Calculations on zinc-blende BP in F-43m (on the r2SCAN structure) with QSGW yield a theoretical smallest valence-to-conduction band separation at the same k-point of 4.81 eV. In the lab, BP (F-43m) shows a smallest direct gap of 4.25 eV (film, photo- and electroreflectance). Calculations on TlTaS3 in Pnma with DFT (LDA) yield a theoretical bandgap of 0.0 eV. Measurements on it find an optical gap of 0.78 eV (at an unstated temperature). Calculations on bowieite (rhodium(III) sulfide) with DFT-HSE06 yield a theoretical bandgap of 1.2 eV. Experiment gives it a band gap of 0.8 eV (300 K, thermal activation). Calculations on Eu9MgB20O41S2 in P63/m with DFT-PBEsol yield an atomic volume of 10 Å³ per atom. Calculations on 1T-zirconium disulfide with HSEsol yield a formation energy per atom of -1.8 eV per atom. In experiments on ZrS2 (P-3m1), the formation enthalpy is -135.3 kcal/mol (298 K). Calculations on Na₂Zn₃(SeO₃)₄ in C2/c with BLYP yield a lattice constant a of 12.953 angstrom, a lattice parameter b of 6.873 angstrom, a unit-cell parameter c of 15.174 angstrom and an angle β between lattice vectors a and c of 89.89 deg. With DFT-PBE, we obtain for Tl3AsSe3 in R3m a theoretical bandgap of 0.9 eV. In the lab, Tl3AsSe3 (R3m) shows a band gap of 1.3 eV. With BLYP, we obtain for orthorhombic samarium chromite (remark: 4f moments left out) a Cr spin moment of 2.29 μ_B. With r2SCAN0, we obtain for inverse spinel cobalt gallate in Imma an atomic volume of 10 Å³ per atom. With B3LYP, we obtain for orthorhombic erbium orthoferrite (remark: of the electrons alone, at long wavelengths) a refr. index of 2.29 and a birefringence magnitude of 0.0642. Calculations on Nd3Ni13B2 in P6/mmm with DFT-HSE06 (remark: in its own antiferromagnetic order; 4f moments left out) yield a net magnetization of 0.0 μB/atom. Experimentally, Nd3Ni13B2 (phase not stated) has a saturation moment per atom of 0.381 μB (4.2 K, at 9 T). Calculations on erbium monosilicide in Cmcm with DFT-PBE yield a lattice constant a of 4.230 angstrom, a lattice parameter b of 10.439 angstrom and a unit-cell parameter c of 3.803 angstrom. Measurements on ErSi (Cmcm) find a = 4.195, b = 10.353, c = 3.779 Å (diffraction, on the paper's own axes).